Simulation summary

At the PET-MAD-S 1.6 (machine-learned potential) level, rhombohedral Ag8In3Sn (R3m) shows an average volume per atom of 20.2 A^3/atom. According to rev-vdW-DF2, GeO (I4/m) has a reciprocal of the direction-averaged inverse hole effective mass of 1.126 m0. At the HSE06 level, triclinic C10H22MnN4O16P4 (P-1) (at 7.5 GPa) shows a calculated Eg of 4.49 eV. According to PBEsol, orthorhombic Na2FeC5N6H4O3 (Pnnm) ((001) plane strained biaxially by -3%) has an average volume per atom of 13.0 A^3/atom. Experiment gives unstrained Na2FeC5N6H4O3 (Pnnm) a volume of 13.72 Å³/atom (293 K, diffraction). At the MS0 level, tetragonal CaCo2Ga2 (I4/mmm) shows a formation energy from the elements of -0.24 eV atom⁻¹. According to revPBE0, orthorhombic AlGa2N2P (Imm2) has a calculated lowest direct band-gap energy E_dir of 2.000 eV. At the GFN1-xTB (tight binding) level, orthorhombic Al4As3InP2 (Imm2) (remark: without LO-TO splitting) shows a highest Γ-point phonon frequency of 418 1/cm. At the PBEsol level, monoclinic Al3As3Ga2P2 (Cm) shows a formation energy from the elements of -0.43 eV atom⁻¹. According to PBEsol, a two-dimensional structure of MoNbTe4 has a density of states within about 0.2 eV of the Fermi energy of 0.774 states/eV per atom. At the rev-vdW-DF2 level, MnPtSe3S (Pm) (spins parallel) shows a calculated Eg of 0.00 eV. At the PBEsol level, Cr8InGa (P4/m) (+1.5% shear strain between [110] and [001]) shows a density of states within about 0.2 eV of the Fermi energy of 0.257 states/eV per atom, a maximum spin magnetic moment on a single atom of 1.148 μB, an E_strain of 1.108 meV per atom and a shear stress τ of 1.866 GPa. At the PBEsol level, a two-dimensional structure of Mo2S2SeTe (isotropic in-plane strain of +2.4%) (remark: doubtful: two programs disagree under PBEsol) shows an optical absorption of the free-standing film at λ = 589 nm of 10.76 % and an optical absorption of the free-standing film at λ = 193 nm of 8.246 %. At the PET-MAD-S 1.6 (machine-learned potential) level, Pd3Zn2In (P4/mmm) shows a formation energy from the elements of -0.57 eV atom⁻¹. According to PBEsol, orthorhombic Co4FeMn2Ni5 (Pmm2) ((001) plane strained biaxially by -1.5%) has a lattice constant a of 3.435 Å, a b of 3.460 Å, a lattice parameter c of 10.51 Å, a density of 9.243 g cm⁻³, an avg. NN distance rNN of 2.434 Å and a shortest Ni–neighbor distance in the first coordination shell of 2.432 Å. According to PBEsol+DMFT, LiNbO3-type O3TiZn (+0.75% shear deformation between [0001] and [1-100]) has a long-time d-shell moment in the paramagnet (maximum over sites) of 0.027 μB and a largest equal-time local magnetic moment of any d shell of 1.169 μB. At the r2SCAN level, orthorhombic Al6NbTa (Cmmm) shows a lattice constant a of 5.423 Å, a b of 16.27 Å, a lattice parameter c of 8.541 Å, a density of 5.761 g cm⁻³ and an avg. NN distance rNN of 2.709 Å. According to LDA (VWN), orthorhombic BiFS (Pnma) has a calculated lowest direct band-gap energy E_dir of 1.905 eV. According to LDA, monoclinic FeNb2S6 (Cc) has a net magnetization of 0.08 Bohr magnetons per atom. At the PBEsol level, monoclinic BrNaO2 (C2/c) shows a transverse sound velocity vt of the polycrystalline aggregate of 1.911 km s⁻¹ and an elastic-constant Debye temperature TD of 254.7 K. At the PBEsol level, Pb3GeS2Se2 (Cmmm) shows a formation energy from the elements of -0.44 eV atom⁻¹. According to PBEsol, Ca7Sb3O2 (I4/mmm) has a lowest Γ-point phonon frequency excluding acoustic modes (imaginary reported as negative) of 56.74 1/cm. At the rev-vdW-DF2 level, tetragonal AsMnPd5 (P4/mmm) (parallel spins) shows a net magnetization of 0.63 Bohr magnetons per atom. According to r2SCAN, Ag7Cu (P4/mmm) has a formation energy from the elements of 0.03 eV atom⁻¹. According to PBEsol, scheelite-type CaMoO4 ((001) plane strained biaxially by +2%) has a lattice constant a of 5.314 Å, a lattice parameter c of 11.14 Å, a density of 4.222 g cm⁻³, an avg. NN distance rNN of 1.888 Å, a shortest O–neighbor distance in the first coordination shell of 1.783 Å and a maximum distance from O to its first-shell neighbors of 1.783 Å. In experiments on unstrained CaMoO4 (scheelite, I41/a), a = 5.226, c = 11.43 Å (298 K, X-ray diffraction) and the density is 4.28 g/cm³. At the LDA level, rutile TiO2 (P42/mnm) shows an energy difference ΔE with respect to the P63/mmc phase of -227.7 meV per atom. According to PBEsol+DMFT, FeNi3S4 (P-43m) has a calculated Eg of 0.00 eV. At the PBEsol+SOC level, monoclinic O47Ti17 (P2/m) shows a net magnetization of 0.41 Bohr magnetons per atom. According to r²SCAN+rVV10, monoclinic Ag4Au2Mn2Pd3 (C2/m) (antiferromagnetic order between adjacent (001) planes) has a density of states within about 0.4 eV of the Fermi energy of 0.351 states/eV per atom and a maximum spin magnetic moment on a single atom of 4.392 μB. At the PET-OMat-S (machine-learned potential) level, trigonal AuCo2Cu2In (P3m1) shows an elastic tensor component C11 of 213.9 GPa, an elastic tensor component C12 of 111.9 GPa, an elastic tensor component C13 of 79.48 GPa, an elastic tensor component C33 of 245.6 GPa and an elastic tensor component C44 of 27.48 GPa. At the PBEsol level, orthorhombic BaO9V4 (Pmmn) shows an average volume per atom of 11.7 A^3/atom. As measured, BaO9V4 (P2/c) has a volume of 11.73 Å³/atom (250 K, diffraction). According to r2SCAN, hexagonal Li5Si (P-62m) has a calculated Eg of 0.00 eV. According to PBEsol, tetragonal CLi2N2 (I4/mmm) has a reciprocal of the direction-averaged inverse hole effective mass of 1.107 m0.